DFT results

DFT (PBE) run on Pd2Pt2SiGe3 (space group Pm) finished: E_f = -0.50 eV atom⁻¹
r2SCAN meta-GGA run on hafnium molybdenum nitride HfMoN2 (space group P-6m2), at 15 GPa finished: density of states within about 0.2 eV of the Fermi energy = 0.252 states/eV per atom, avg. Fermi velocity vF = 2.463 10⁵ m/s
SCAN run on IrO2 (space group P42/mnm), +1% uniaxial strain along [001] finished: V/N = 10.6 Å³/atom [experiment: unstrained IrO2 (P42/mnm): volume = 10.68 Å³/atom (diffraction)]
SevenNet-l3i5 (machine-learned potential) run on strontium zirconium lead oxide Sr2ZrPbO6 (space group P4/mmm) finished: elastic stiffness constant C44 = 58.60 GPa
MACE-MPA-0 (machine-learned potential) run on niobium molybdenum nitride Nb7MoN8 (space group Pmm2) finished: wavenumber of the lowest-lying optical phonon at the Brillouin zone centre (negative if imaginary) = 94.85 cm-1
PBE+U run on sodium thallium manganese fluoride Na2Tl3MnF9 (space group Pmc21) finished: V/N = 17.4 Å³/atom
DFT (PBE) run on InGaPAs (space group P-4m2), -1.2% biaxial strain in the (110) plane finished: a-axis lattice constant = 4.126 Å, c-axis lattice parameter = 11.61 Å, mass per unit volume = 4.884 g/cm3, average nearest-neighbour interatomic distance = 2.492 Å, minimum first-shell distance around Ga = 2.436 Å, longest Ga–X distance (X = first-shell neighbor) = 2.482 Å
DFT (PBE) run on WSeTe, 2D form, uniaxial ε = +0.5% along the shortest lattice translation finished: electron affinity χ = 3.38 eV
HSE06 hybrid DFT run on berlinite aluminium phosphate finished: computed direct gap Eg,dir = 7.531 eV
rev-vdW-DF2 run on Zn4SnSeTe4 (space group R3m) finished: mass per unit volume = 6.649 g/cm3, average nearest-neighbour interatomic distance = 2.848 Å, a-axis lattice constant = 4.087 Å, c-axis lattice parameter = 50.21 Å, average Zn-site bond length (6 nearest neighbors) = 2.864 Å
rigid-ion Morse (force field) run on magnesium metasilicate (MgSiO3) (space group C2/m) finished: V/N = 10.2 Å³/atom [experiment: MgSiO3 (Pbca): volume = 10.41 Å³/atom (diffraction)]
r2SCAN meta-GGA run on CoPd (space group Pm-3m) finished: density of states within about 0.2 eV of the Fermi energy = 0.788 states/eV per atom, avg. Fermi velocity vF = 3.957 10⁵ m/s, spin polarization near the Fermi level = -75.68 %, maximum spin magnetic moment on a single atom = 2.140 μ_B [experiment: Co0.5Pd0.5 (alloy, Fm-3m): ordered moment = 1.97 μB (for Co, magnetic diffuse neutron scattering)]
CHGNet 0.3.0 (machine-learned potential) run on orthorhombic perovskite sodium zinc fluoride, +1.5% equibiaxial strain in (001) finished: V/N = 12.4 Å³/atom [experiment: unstrained NaZnF3 (Pnma): volume = 11.72 Å³/atom (293 K, diffraction)]
DFT (PBE) run on Nd4Fe3B6 (space group R-3m) finished: V/N = 14.7 Å³/atom
DFT-LDA run on Ga5Al3P3As5 (space group P3m1) finished: a-axis lattice constant = 3.910 Å, c-axis lattice parameter = 25.77 Å, mass per unit volume = 4.367 g/cm3, average nearest-neighbour interatomic distance = 2.389 Å
RPBE run on ordered W0.5Mo0.5 (space group R-3m) finished: computed E_gap = 0.00 eV
PBE+D3(BJ) run on ordered In0.5Ga0.5S (space group P-6m2) finished: wavenumber of the lowest-lying optical phonon at the Brillouin zone centre (negative if imaginary) = 26.34 cm-1
DFT (PBE) run on Nd-Mn-Al compound NdMn4Al8 (space group I4/mmm) finished: V/N = 15.5 Å³/atom
SevenNet-l3i5 (machine-learned potential) run on SnGeSiO6 (space group P2) finished: V/N = 17.6 Å³/atom
DFT (PBE) run on Co-Pt-Pd-Ni compound Co3PtPdNi (space group Pmm2) finished: magnetic moment = 1.15 μB per atom
DFT (PBEsol) run on TiSi3O8 (space group Fmm2) finished: mh* (harmonic average over directions) = 1.596 m0
DFT (PBE) run on lead mercury telluride PbHgTe2 (space group R-3m), at 1 GPa finished: V/N = 31.3 Å³/atom
DFT (PBEsol) run on Ti-Ta-W-Mo compound TiTaW2Mo4 (space group P4/mmm), +0.75% equibiaxial strain in (001) finished: V/N = 15.8 Å³/atom
r2SCAN meta-GGA run on strontium lead hafnium oxide SrPbHf2O6 (space group Amm2) finished: mh* (harmonic average over directions) = 0.677 m0
DFT (PBE) run on cesium thallium nickel fluoride Cs2TlNiF6 (space group Fm-3m) finished: density of states within about 0.2 eV of the Fermi energy = 0.279 states/eV per atom, spin polarization near the Fermi level = 99.48 %, maximum spin magnetic moment on a single atom = 0.952 μ_B
rev-vdW-DF2 run on h-boron nitride, -0.8% uniaxial strain parallel to [1-100] finished: wavenumber of the lowest-lying optical phonon at the Brillouin zone centre (negative if imaginary) = 36.28 cm-1
SevenNet-0 (machine-learned potential) run on lanthanum lutetium aluminum oxide LaLuAl2O6 (space group I-42m), at 3 GPa finished: wavenumber of the lowest-lying optical phonon at the Brillouin zone centre (negative if imaginary) = -135.2 cm-1
DFT (PBE) run on HfO2 (space group P42/nmc), at 2 GPa finished: computed direct gap Eg,dir = 4.663 eV [experiment: HfO2 (monoclinic, P21/c) at ambient pressure: smallest direct gap = 5.61 eV (powder, 300 K, diffuse reflectance)]
DFT (PBE) run on LiCdPO4 (space group I-4) (remark: without LO-TO splitting) finished: highest Γ-point phonon frequency = 966 cm-1
SevenNet-l3i5 (machine-learned potential) run on cadmium tin sulfide CdSn4S5 (space group I4/mmm) finished: V/N = 24.5 Å³/atom
DFT (PBEsol) run on Nb4TaN5 (space group I4/mmm) finished: density of states within about 0.2 eV of the Fermi energy = 0.474 states/eV per atom
DFT-LDA run on ScInAlN3 (space group P3m1), -3% uniaxial strain along [1-100] finished: avg. transverse strain εT = 0.762 %